We ran DFT (PBEsol) on Ba2PI (R-3m) and found that its atomic volume is 38.7 A^3/atom.
We ran DFT (r2SCAN) on GaAl2N3 (I-4m2) and found that its atomic volume is 10.7 A^3/atom.
We ran PET-OMAD-S (machine-learned potential) on matlockite-type BaFCl (P4/nmm) and found that its atomic volume is 22.7 A^3/atom. Measurements on it find a volume of 23.25 Å³/atom (diffraction).
When PdK2Br4 (P4/mmm) (uniaxial strain ∥ [001]: +2%) is calculated with DFT (LDA), the atomic volume is 30.6 A^3/atom. In experiments on unstrained PdK2Br4 (P4/mmm), the volume is 33.79 Å³/atom (diffraction).
We ran WC on CsBr2F (P4/mmm) and found that its atomic volume is 33.1 A^3/atom.
When GaInAsSb (P4mm) is calculated with DFT (r2SCAN), the atomic volume is 26.0 A^3/atom.
We ran EAM (force field) on Pt (ε_biax = +3% in the (001) plane) and found that its atomic volume is 15.1 A^3/atom. When unstrained Pt (Fm-3m) is measured, the volume is 15.08 Å³/atom (diffraction).
When YPtSb (F-43m) is calculated with DFT (PBEsol), the atomic volume is 23.2 A^3/atom. As measured, it has a volume of 23.05 Å³/atom (diffraction).
We ran PET-OMat-S (machine-learned potential) on GaB2As2Sb (I-4m2) and found that its atomic volume is 18.6 A^3/atom.
We ran DFT (PBE) on beta-AlLi (ε_biax = +1% in the (001) plane) and found that its atomic volume is 16.2 A^3/atom.
We ran PET-OMAD-S (machine-learned potential) on beta-Mg3As2 and found that its atomic volume is 21.0 A^3/atom. In the lab, Mg3As2 (Pn-3m) shows a volume of 22.70 Å³/atom (diffraction).
We ran SevenNet-0+D3(BJ) (machine-learned potential) on rock-salt CaTe (Fm-3m) (at 1.5 GPa) and found that its atomic volume is 30.4 A^3/atom. Experimentally, CaTe (Fm-3m) at ambient pressure has a volume of 31.93 Å³/atom (diffraction).